First-principles data

In experiments on ZrO2 (phase not stated), the band gap is 5.6 eV (nominal reported gap). When ferroelectric orthorhombic ZrO2 is calculated with PBEsol+D3(BJ), the calculated electronic band gap is 3.78 eV.

We ran HSE06@PBE on C1 O4 Si1 (space group P21) (+2.4% biaxial strain in the (001) plane) and found that its calculated electronic band gap is 8.29 eV.

We ran mBJ on Al1 Lu1 O3 (space group Imma) and found that its calculated electronic band gap is 6.64 eV.

In the lab, unstrained Sb2Se3 (Pnma) shows a band gap of 1.15 eV. When antimonselite (Sb2Se3) (+3% biaxial strain in the (100) plane, other dimensions held) is calculated with HSE06@PBE, the calculated electronic band gap is 1.44 eV.

When Ir1 Mn6 Pd1 (space group P-6m2) (+1.6% uniaxial strain along [0001], other dimensions held) is calculated with r2SCAN meta-GGA, the calculated electronic band gap is 0.00 eV.

We ran MS2 on Ga1 Lu3 O6 (space group R3) (on the lattice of GaSc3O6) and found that its calculated electronic band gap is 4.53 eV.

In experiments on LiBr (Fm-3m) at ambient pressure, the optical gap is 7.2 eV (lowest absorption peak). We ran GW (G0W0@PBE) on rock-salt LiBr (space group Fm-3m) (at 6 GPa) and found that its calculated electronic band gap is 7.75 eV.

When unstrained Mg2 O4 Si1 (forsterite, olivine, Pnma) is measured, the band gap is 8.8 eV (approximate). When Mg2 O4 Si1 (space group Fd-3m) (+5.4% shear strain between [001] and [110]) is calculated with r2SCAN+D4, the calculated electronic band gap is 5.78 eV.

When Ba2 F3 H3 Na2 (space group P-4m2) (at 3 GPa) is calculated with HSE06@PBE, the calculated electronic band gap is 4.68 eV.

When K1 Na1 Nb1 O6 Ta1 (space group Pmmm) (-2.4% biaxial strain in the (100) plane) is calculated with vdW-DF, the calculated electronic band gap is 1.92 eV.

When Ag1 Ni1 O4 (space group Amm2) is calculated with DFT (PBEsol), the calculated electronic band gap is 0.00 eV.

When a 2D slab of Ge1 Se1 (+1% biaxial strain in its plane) is calculated with HSE06@PBE, the calculated electronic band gap is 1.34 eV.

When InNbO4 (space group Cmmm) (on the lattice of BiNbO4) is calculated with DFT (PBEsol), the calculated electronic band gap is 1.55 eV.

When α-LiAlO2 (space group R-3m) (+0.5% uniaxial strain along [0001]) is calculated with GW (G0W0@PBE), the calculated electronic band gap is 9.26 eV.

We ran HSE06@PBE on Al2 In1 Sb3 (space group P3m1) (at 1.5 GPa) and found that its calculated electronic band gap is 1.46 eV.

In the lab, MgSe (zinc blende, F-43m) shows a band gap of 4.05 eV (300 K). When rock-salt MgSe (space group Fm-3m) is calculated with GW (G0W0@PBE), the calculated electronic band gap is 2.86 eV.

We ran HSE06 hybrid DFT on Cs2 O3 Pb1 (space group Cmcm) and found that its calculated electronic band gap is 2.90 eV.

When Ti4CrN5 (space group R-3m) (at 12 GPa) is calculated with WC, the calculated electronic band gap is 0.00 eV.

We ran HSE06 hybrid DFT on cubic spinel Cd2SnO4 and found that its calculated electronic band gap is 1.62 eV.

We ran DFT (PBE) on Cr2 La1 O6 Y1 (space group P4/mmm) (on the lattice of LaYTi2O6) and found that its calculated electronic band gap is 0.37 eV.

We ran TPSS on Au4Zn (space group R-3m) and found that its calculated electronic band gap is 0.00 eV.

We ran HSE06@PBE on Cd2SO4 (space group P2/c) and found that its calculated electronic band gap is 2.54 eV.

We ran DFT-LDA on benitoite-type BaZrSi3O9 (-4.5% biaxial strain in the (0001) plane) and found that its calculated electronic band gap is 4.87 eV.

We ran DFT (PBEsol) on Al1 In2 N5 Sc2 (space group Cm) and found that its calculated electronic band gap is 1.83 eV.

We ran PBE+D3(BJ) on B1 N2 Sc1 (space group R3) (on the lattice of AlBN2) and found that its calculated electronic band gap is 0.42 eV.

As measured, S (Fddd) has a band gap of 2.5 eV. We ran HSEsol on S (space group Pbam) and found that its calculated electronic band gap is 0.00 eV.

In experiments on SrTe (Fm-3m), the smallest direct gap is 3.6 eV (optical spectroscopy). We ran HSE06@PBE on rock-salt SrTe (space group Fm-3m) and found that its calculated electronic band gap is 2.40 eV.

When Ge1 Si5 (space group I-4m2) (at 1 GPa) is calculated with HSE06 hybrid DFT, the calculated electronic band gap is 1.11 eV.

When TiNbGe2Si2 (space group F222) (+1% uniaxial strain along [010]) is calculated with DFT (PBEsol), the calculated electronic band gap is 0.00 eV.

When Al2 Ca1 (space group Fd-3m) (on the lattice of CaIr2) is calculated with rSCAN, the calculated electronic band gap is 0.00 eV.

We ran rev-vdW-DF2 on B1 Ga2 N4 Sb1 (space group P-6m2) and found that its calculated electronic band gap is 0.00 eV.

When N1 Na1 O3 (space group R32) (+4.5% shear strain between [1-100] and [0001]) is calculated with HSE06 hybrid DFT, the calculated electronic band gap is 4.86 eV.